| Crystal | Space group | Case | Method | Remark | Result | lab value |
|---|---|---|---|---|---|---|
| monoclinic Pt2Ni2GeSi3 | Pm | - | DFT-r2SCAN | - | DOS near E_F (about ±0.2 eV) 0.242 states/eV per atom | - |
| Mn3GaN | Pm-3m | +1.8% shear strain between [110] and [001] | DFT (LDA) | - | DOS near E_F (about ±0.2 eV) 0.735 states/eV per atom; spin polarization near E_F -25.31 %; highest spin moment of any atom 1.016 Bohr magnetons | unstrained Mn3GaN (cubic, Pm-3m): ordered moment = 2.34 μB (for Mn, 4.2 K) |
| WMoMnB2 | Cmmm | - | DFT-PBEsol | - | DOS near E_F (about ±0.2 eV) 0.499 states/eV per atom; spin polarization near E_F 9.66 %; highest spin moment of any atom 1.836 Bohr magnetons | - |
| cubic Li3Pt | Fm-3m | - | rSCAN | - | DOS near E_F (about ±0.2 eV) 0.292 states/eV per atom; average Fermi velocity 6.837 10⁵ m/s | - |
| RuNi | P4/mmm | +3% uniaxial strain along [100], other dimensions held | DFT-r2SCAN | - | DOS near E_F (about ±0.2 eV) 1.270 states/eV per atom; average Fermi velocity 4.003 10⁵ m/s; elastic strain energy 12.61 meV/atom; uniaxial stress (tension positive) 10.78 GPa | - |
| orthorhombic Ag5CuGaSn | Pmm2 | -0.75% [100] uniaxial strain | revPBE+D3(BJ) | - | DOS near E_F (about ±0.2 eV) 0.262 states/eV per atom; elastic strain energy 0.267 meV/atom; uniaxial stress (tension positive) -0.864 GPa | - |
| orthorhombic VTaO4 | Cmmm | - | DFT (LDA) | - | DOS near E_F (about ±0.2 eV) 0.580 states/eV per atom; spin polarization near E_F 85.41 %; highest spin moment of any atom 1.264 Bohr magnetons | - |
| orthorhombic Ni2GeSi | Pmm2 | +2.4% [001] uniaxial strain | DFT-PBEsol | - | DOS near E_F (about ±0.2 eV) 0.319 states/eV per atom; average Fermi velocity 5.963 10⁵ m/s; uniaxial stress (tension positive) 6.246 GPa | - |
| In2AlN2Sb | P3m1 | - | revPBE+D3(BJ) | doubtful | DOS near E_F (about ±0.2 eV) 0.186 states/eV per atom | - |
| Au | Fm-3m | - | DFT-PBE | - | DOS near E_F (about ±0.2 eV) 0.284 states/eV per atom; average Fermi velocity 13.70 10⁵ m/s; G_VRH 21.36 GPa; VRH Young's modulus 60.76 GPa; C11 142.5 GPa; C12 124.0 GPa | shear modulus = 27 GPa, Young's modulus = 80 GPa (fcc, 293 K), C11 = 186 GPa (fcc, single crystal, 298 K), C12 = 163.8 GPa (fcc, single crystal, 298 K) |
| monoclinic ZrPtNi2Si4 | Pm | - | optB88-vdW | - | DOS near E_F (about ±0.2 eV) 0.395 states/eV per atom | - |
| WTiSe2Te2 | P-6m2 | +0.5% biaxial strain in the (0001) plane | rev-vdW-DF2 | doubtful: the average over energy may be far from the value at the Fermi level itself, and can even change the other way | DOS near E_F (about ±0.2 eV) 0.522 states/eV per atom | - |
| orthorhombic Pt4PbBi2Sb | Pmm2 | (001) in-plane biaxial strain of +3% | DFT-PBE | - | DOS near E_F (about ±0.2 eV) 0.508 states/eV per atom; mean in-plane stress (negative in compression) 3.773 GPa | - |
| L10 iron platinum | - | (001) in-plane biaxial strain of +0.5% | PW91 | - | DOS near E_F (about ±0.2 eV) 0.623 states/eV per atom; average Fermi velocity 5.265 10⁵ m/s; spin polarization near E_F -30.88 %; highest spin moment of any atom 2.861 Bohr magnetons | FePt (P4/mmm): ordered moment = 2.8 μB (for Fe, by neutron diffraction, on a bulk sample) |
| MoReS3Se | - | sheet, +1.5% uniaxial strain along a shortest lattice vector | DFT-PBEsol | - | DOS near E_F (about ±0.2 eV) 0.520 states/eV per atom; elastic strain energy 2.035 meV/atom; σ_2D (uniaxial, tensile positive) 1.455 N/m | - |
| hexagonal WMoSb2 | P-6m2 | - | revPBE | - | DOS near E_F (about ±0.2 eV) 0.520 states/eV per atom; average Fermi velocity 4.934 10⁵ m/s | - |